Simulation summary

Task: estimate the DFT-LDA result for sodium lanthanum tin oxide (NaLaSn₂O₆) in Fm3̄m, cubic (at 5 GPa).
Answer: average volume per atom 12.4 Å³/atom

Q: What does DFT (PBE) give for L1₁-ordered CuPt?
A: The ΔHf is -0.16 eV per atom.

Q: What does DFT (PBE) give for HfSiC2 in R3m?
A: The electron band mass is 0.63 m_0.

Task: estimate the PET-OMat-S+D3(BJ) (machine-learned potential) result for MoSeTe in P6̄m2, hexagonal (-4.5% biaxial strain in the (0001) plane) (remark: without LO-TO splitting).
Answer: ω_max(Γ) 350 cm^-1

Q: What does vdW-DF-cx give for TaRuIrCo in Pmmm?
A: The computed bandgap is 0.00 eV.

Q: What does PBE+D3 give for As₂SeTe₂ in C2/m, monoclinic?
A: The computed bandgap is 0.00 eV.
When As2SeTe2 (amorphous) is measured, the optical gap is 0.83 eV (298 K, glass; edge at 15% transmission, 0.178 cm thick (absorption about 8 cm-1), optical transmission).

Task: estimate the DFT (PBEsol) result for TaNbRu₂ intermetallic in P4/mmm, tetragonal (+0.75% biaxial strain in the (001) plane) (remark: doubtful).
Answer: strain energy per atom 1.474 meV per atom

Task: estimate the DFT (PBE) result for Co₄MnC₂P in I4/mcm, tetragonal.
Answer: ΔHf 0.13 eV per atom

Q: What does PET-OMat-S+D3(BJ) (machine-learned potential) give for GeSi5N8 in Pm (+2.25% shear strain between [010] and [001])?
A: The strain energy per atom is 1.508 meV per atom and the shear stress component is 1.987 GPa.

Task: estimate the DFT (r2SCAN) result for Sr2TiFeO6 in Fm-3m (+1.5% uniaxial strain along [110]).
Answer: average volume per atom 11.4 Å³/atom

Task: estimate the DFT (r2SCAN) result for TiW₅ intermetallic in Cmmm, orthorhombic (at 3 GPa).
Answer: density of electronic states g(E) within roughly 0.2 eV on either side of the Fermi level 0.595 states/eV per atom

Task: estimate the PBE+D3(BJ) result for MoVS₂Se₂ in P6̄m2, hexagonal (+2.4% biaxial strain in the (0001) plane).
Answer: average volume per atom 18.9 Å³/atom

Q: What does r2SCAN+rVV10 give for indium gallium aluminum oxide (InGaAl₂O₆) in Cm, monoclinic?
A: The electron band mass is 0.30 m_0.

Q: What does SCAN give for dysprosium scandium telluride (DyScTe₂) in R3̄m, rhombohedral?
A: The computed bandgap is 0.00 eV.

Q: What does MACE-MPA-0 (machine-learned potential) give for lanthanum rhodium germanide (LaRhGe₃) in I4mm, tetragonal (+1.2% biaxial strain in the (110) plane)?
A: The strain energy per atom is 2.837 meV per atom and the half-trace of the in-plane stress tensor (compression negative) is 1.857 GPa.

Q: What does hybrid DFT (HSE06) give for Al₂TeSe in P6̄m2, hexagonal?
A: The computed bandgap is 1.44 eV.

Q: What does PW91 give for rhodium iridium oxide (RhIrO₄) in Cmmm, orthorhombic?
A: The density of electronic states g(E) within roughly 0.2 eV on either side of the Fermi level is 0.540 states/eV per atom.

Task: estimate the hybrid DFT (HSE06) result for pyrite-type PtAs₂.
Answer: computed bandgap 0.51 eV
Experiment gives PtAs2 (Pa-3) a band gap of 0.8 eV (polycrystal, thermal gap, approximate, sintered sample, from 700-1000 K data, resistivity vs temperature).

Task: estimate the PET-OMat-S (machine-learned potential) result for magnesium cobalt oxide (MgCoO₂) in Pmn2₁, orthorhombic (+1% biaxial strain in the (010) plane).
Answer: average volume per atom 12.4 Å³/atom

Task: estimate the DFT (PBEsol) result for Ag2S in Cmcm (started as Cmc21).
Answer: ΔHf -0.04 eV per atom
Measurements on Ag2S (alpha orthorhombic, P21/c) find a formation enthalpy of -32.59 kJ/mol.

Q: What does DFT (r2SCAN) give for Ag₅PS₄Cl₂ in Amm2, orthorhombic (+2% uniaxial strain along [001])?
A: The hole effective mass (harmonic mean over directions) is 1.286 m_0.

Task: estimate the hybrid DFT (HSE06) result for a 2D slab of hafnium tin sulfide (HfSnS₄).
Answer: electron affinity χ 6.08 eV

Task: estimate the DFT (PBEsol) result for potassium sodium chloride (K₃Na₂Cl₅) in Immm, orthorhombic (+0.5% uniaxial strain along [010]).
Answer: average volume per atom 26.9 Å³/atom

Q: What does DFT (r2SCAN) give for HfTiZr2O8 in I-42m?
A: The hole effective mass (harmonic mean over directions) is 1.667 m_0.

Task: estimate the WC result for a 2D slab of HfZrTe₂Se₂ (remark: doubtful).
Answer: electron work function 4.97 eV

Task: estimate the DFT (r2SCAN) result for BaAlGeH in P3m1 (-2.25% uniaxial strain along [0001]).
Answer: strain energy per atom 2.471 meV per atom and applied uniaxial stress (σ > 0 for tension) -1.474 GPa

Q: What does DFT (r2SCAN) give for SrMnCO₂ in Pmmm, orthorhombic (+2% uniaxial strain along [100], other dimensions held)?
A: The density of electronic states g(E) within roughly 0.4 eV on either side of the Fermi level is 0.147 states/eV per atom and the maximum spin magnetic moment on a single atom is 2.679 Bohr magnetons.

Q: What does SevenNet-0 (machine-learned potential) give for BiSbO₄ in P2₁/c, monoclinic (remark: without LO-TO splitting)?
A: The ω_max(Γ) is 729 cm^-1.
As measured, BiSbO4 (C2/c) has a highest zone-centre phonon of 783 cm⁻¹ (powder, Raman).

Task: estimate the PBE+D3(BJ) result for Sr2ZrGeO6 in Pmm2.
Answer: theoretical density 5.638 g/cm^3, lattice parameter a 4.040 angstrom, lattice parameter b 7.848 angstrom and mean Sr-site bond distance (CN = 4) 2.726 angstrom

Task: estimate the DFT (PBEsol) result for barium lanthanum ruthenium oxide (Ba₂LaRuO₆) in R3̄, rhombohedral (at 1.5 GPa).
Answer: magnetic moment 0.30 μB/atom

Task: estimate the rev-vdW-DF2 result for Sc2Ge2S5 in P-3m1.
Answer: average volume per atom 20.7 Å³/atom

Q: What does DFT (PBE) give for indium gallium aluminum oxide (InGa₂AlO₆) in R3, rhombohedral (-1.2% biaxial strain in the (0001) plane) (remark: doubtful)?
A: The hole effective mass (harmonic mean over directions) is 1.631 m_0.